Simulation summary

- cubic copper(I) tetrathiophosphate (P-43m, No. 215): PBEsol incompressibility 94 GPa
- osbornite (titanium mononitride), (111) in-plane biaxial strain of -1.2%: PBEsol basal-plane ρλ 5.807 10⁻¹⁶ Ω m², (ρλ)_c 5.979 10⁻¹⁶ Ω m², energy difference ΔE with respect to the unstrained lattice 4.863 meV/atom, average of the two in-plane principal stresses (tension taken as positive) -7.310 GPa
- ScAgCuIn (F-43m), -1% biaxial strain in the (001) plane: PET-OMat-S (machine-learned potential) volume 18.0 Å³ per atom
- tetragonal zircon bismuth orthovanadate, (001) in-plane biaxial strain of -0.8%: revTPSS energy difference ΔE with respect to the unstrained lattice 1.431 meV/atom, average of the two in-plane principal stresses (tension taken as positive) -1.639 GPa
- Sr3CaSe8 (P2), +1.6% uniaxial strain along [001]: HSE06 calculated band gap Eg 1.45 eV
- rhombohedral Sr2LaTaO6 (R-3, No. 148): PBEsol conduction-band effective mass 0.68 m0
- tetragonal lithium gallium oxide (I-42d, No. 122): r²SCAN+D3(BJ) static dielectric constant ε0 6.5; vs observed: LiGaO2 (Pna21): static permittivity = 8.5 (for longitudinal-wave transducer element)
- tetragonal Mo4WRu3 (P4/mmm, No. 123), constrained to the Ti4WRu3 lattice: PBEsol N(E) within ~0.2 eV of EF 1.647 states/eV per atom
- orthorhombic HfZrCN (Pmn21, No. 31), constrained to the HfMoCN lattice: HSE06 calculated band gap Eg 0.00 eV
- monoclinic GaAl3P3Sb (Cm, No. 8), under uniaxial strain of -3% in the [010] direction, other dimensions fixed: r²SCAN calculated band gap Eg 0.50 eV
- BiCuSeO (P4/nmm), -0.75% biaxial strain in the (001) plane: PBEsol lowest optical-branch frequency at the BZ center (negative for an imaginary mode) 55.06 1/cm, lattice thermal conductivity at 300 K, averaged over x, y and z 1.960 W m⁻¹ K⁻¹, lattice thermal conductivity perpendicular to the c axis at 300 K 2.459 W m⁻¹ K⁻¹, Tr(κL)/3 at 300 K with zero isotopic mass variance 1.962 W m⁻¹ K⁻¹; vs observed: BiCuSeO (P4/nmm): thermal conductivity = 0.52 W/(m K) (298 K, lattice part, undoped); unstrained BiCuSeO (P4/nmm): thermal conductivity = 1 W/(m K) (polycrystal, 298 K)
- monoclinic In2BiSbS2 (Cm, No. 8): r²SCAN+rVV10 ΔH_mix relative to InSbS (C2/m) and InBiS (C2/m) -0.190 meV/atom
- LaPdSi (P63/mmc): r²SCAN heat of formation -0.98 eV atom⁻¹
- orthorhombic SnGe2SiO8 (Cmmm, No. 65): PBEsol transverse wave speed cT in a polycrystalline solid 4.649 km/s, Debye temperature derived from elastic moduli 722.4 K
- AlB2-type magnesium diboride: LDA N(E) within ~0.4 eV of EF 0.225 states/eV per atom, direction-averaged Drude plasma frequency 7.199 eV, unscreened plasma energy in the basal plane 7.321 eV, Drude ħω_p (c-axis component) 6.950 eV, bulk resistivity × MFP, directional mean 8.761 10⁻¹⁶ Ω m², basal-plane ρλ 8.169 10⁻¹⁶ Ω m²; vs observed: plasma energy = 6.3 eV (roughly, along c, from the spectral weight below 1.7 eV, at room temperature, by ellipsometry and reflectivity, on a single crystal), plasma energy = 6.3 eV (in the basal plane, 295 K, ellipsometry and reflectivity)
- Ba2MgIn3 (Cm), +0.75% biaxial strain in the (001) plane: SevenNet-l3i5 (machine-learned potential) volume 33.8 Å³ per atom
- orthorhombic Y2CoRu3P4 (C222, No. 21), (001) in-plane biaxial strain of -1%: r²SCAN distance from Co to its farthest first-shell neighbor 2.284 Å, out-of-plane strain ε⊥ for the (001) orientation 0.535 %
- tetragonal NiRuAl2 (I-4m2, No. 119): r²SCAN N(E) within ~0.2 eV of EF 0.941 states/eV per atom, average band velocity magnitude at EF 2.348 10⁵ m/s
- tetragonal ordered Hf0.5Zr0.5O2 (P-4m2, No. 115), at 2.5 gigapascals: PBEsol lowest optical-branch frequency at the BZ center (negative for an imaginary mode) 111.9 1/cm, average high-frequency dielectric constant 5.380, lattice thermal conductivity at 300 K, averaged over x, y and z 4.990 W m⁻¹ K⁻¹, lattice thermal conductivity perpendicular to the c axis at 300 K 5.478 W m⁻¹ K⁻¹, κph ∥ c at 300 K 4.015 W m⁻¹ K⁻¹, Tr(κL)/3 at 300 K with zero isotopic mass variance 4.999 W m⁻¹ K⁻¹
- trigonal CaAg2SeTe (P3m1, No. 156): PET-OMAD-S (machine-learned potential) (remark: without LO-TO splitting) maximum zone-center phonon frequency (no LO-TO splitting) 180 1/cm
- monoclinic Ge6Se2Te3S (C2, No. 5): optB86b-vdW (remark: doubtful: it includes the strain energy of another functional's geometry) heat of formation -0.17 eV atom⁻¹
- cubic BaRaCaWO6 (F-43m, No. 216): r²SCAN+D3(BJ) lowest optical-branch frequency at the BZ center (negative for an imaginary mode) 17.73 1/cm, average high-frequency dielectric constant 4.193, mean long-wavelength refractive index 2.048, extraordinary minus ordinary refractive index 0.000
- CrB-type nickel monoboride, +6.75% shear, axes [100] and [010]: HSE06 (remark: without LO-TO splitting) maximum zone-center phonon frequency (no LO-TO splitting) 797 1/cm
- tetragonal Sr2Ca2Bi2S (I4/mmm, No. 139), under uniaxial strain of -4.5% in the [001] direction, other dimensions fixed: PBEsol calculated smallest direct gap 0.586 eV
- cubic CaMgZnAl (F-43m, No. 216), at 4.5 gigapascals: HSE06 calculated band gap Eg 0.00 eV
- triclinic CdAlInGeSbAs3 (P1, No. 1): LDA incompressibility 61 GPa
- tetragonal YHf2Rh3 (P4/mmm, No. 123): LDA volume 17.4 Å³ per atom
- tetragonal BaSrCuO2Se (I4/mmm, No. 139), (001) in-plane biaxial strain of +1%: MS0 N(E) within ~0.4 eV of EF 0.303 states/eV per atom
- orthorhombic SrMg3O4 (Cmmm, No. 65): r²SCAN arithmetic mean of the Voigt and Reuss shear moduli 84.34 GPa, VRH Young's modulus 210.2 GPa, νH 0.246, aggregate compressional wave velocity VP 7.802 km/s, transverse wave speed cT in a polycrystalline solid 4.528 km/s
- orthorhombic InGaV2As4 (Amm2, No. 38): PBEsol heat of formation 0.06 eV atom⁻¹
- monoclinic Ag2HgGeSSe3 (Cm, No. 8): HSE06 calculated smallest direct gap 0.767 eV
- HfPt (P4/nmm): r²SCAN unit-cell edge length a 3.571 Å, unit cell dimension c 5.931 Å, density 16.41 g cm⁻³, average nearest-neighbor distance ⟨dNN⟩ 2.720 Å, average bond length from Hf to its 10 closest atoms 2.987 Å